DFT results

Within PBEsol, fluorite ceria (under 5 GPa) is found to have a calculated band gap of 2.03 eV. Experimentally, CeO2 (Fm-3m) at ambient pressure has a band gap of 3.2 eV (approximate value).
griceite (lithium fluoride) (uniaxial strain ε = +2% along [001]) was studied in PBEsol, where its strain-induced change in total energy equals 0.715 meV/atom and its uniaxial stress (+ tensile, − compressive) equals 1.941 GPa.
Within GW (G0W0 from PBE), GeSi2 (space group P3m1) is found to have a calculated band gap of 0.91 eV.
Within PBEsol, wurtzite boron phosphide (under 16 GPa) is found to have a calculated smallest direct gap of 2.722 eV. Experimentally, BP (F-43m) has a smallest direct gap of 4.25 eV (film, photo- and electroreflectance).
Within LDA, TiWN (space group P3m1) is found to have a DOS near EF (about ±0.2 eV) of 0.401 states/eV per atom and a ⟨vF⟩ of 5.429 10⁵ m/s.
Within WC, silver chloride (space group P63mc) is found to have an atomic volume of 26.2 Å³ per atom. When AgCl (Fm-3m) is measured, the volume is 21.33 Å³/atom (diffraction).
magnesium oxide (space group Fm-3m) (under 3 GPa) was studied in PBE+D3(BJ), where its atomic volume equals 9.1 Å³ per atom. In experiments on MgO (Fm-3m) at ambient pressure, the volume is 9.44 Å³/atom (diffraction).
BaAg2S2 (space group I4/mmm) was studied in PBEsol, where its formation energy from the elements equals -0.90 eV per atom.